Simulation summary

optB86b-vdW predicts that a nanosheet of chromium oxybromide (CrOBr) (-1.5% in-plane biaxial strain) has an ionisation energy of 5.1 eV.
PBEsol gives tungsten molybdenum selenide (WMoSe4) (P-6m2) (remark: doubtful: it includes the strain energy of another functional's geometry) a formation enthalpy of -0.6 eV atom⁻¹.
PET-OMat-S (machine-learned potential) gives K5SnAs3 (P21/c) (+1% biaxial strain in the (001) plane) a volume per atom of 34 Å³/atom. In the lab, unstrained K5SnAs3 (P21/c) shows a volume of 32.29 Å³/atom (293 K, diffraction).
GW (G0W0 from PBE) predicts that S1 Te1 Zn2 (P3m1) (biaxial ε_∥ = -2.25%, (11-20) plane) has a calculated band gap E_g of 1.1 eV. When unstrained ZnS0.5Te0.5 (alloy) is measured, the band gap is 2.36 eV.